Cd2Zn4SeS5 in P1, #1 | PET-MAD-S 1.6 (machine-learned potential) | average volume per atom 22 Å³/atom
Na2BiInSe4 in P2/m, #10 | MS1 | average volume per atom 26 Å³/atom
CrCu3Te2Se2 in Cmm2 | DFT-r2SCAN | average volume per atom 24 Å³/atom
Mn2FeGe in F-43m, #216 | PET-OMat-S (machine-learned potential) | average volume per atom 12 Å³/atom
Mg3Pt2Au in P4/mmm, #123, -0.75% equibiaxial strain in (110) | PET-OMAD-S (machine-learned potential) | average volume per atom 16 Å³/atom
ZnAl2S4 (zinc thioaluminate) in P-42m, #111 | LDA+U | average volume per atom 19 Å³/atom; vs expt.: ZnAl2S4 (Fd-3m): volume = 17.88 Å³/atom (diffraction)
ScTe (scandium monotelluride) in P63/mmc, #194, P = 1.5 GPa | DFT-r2SCAN | average volume per atom 25 Å³/atom; vs expt.: ScTe (P63/mmc) at ambient pressure: volume = 24.71 Å³/atom (293 K, diffraction)
ZrNb3C2N2 in P3m1, #156 | SevenNet-0 (machine-learned potential) | average volume per atom 12 Å³/atom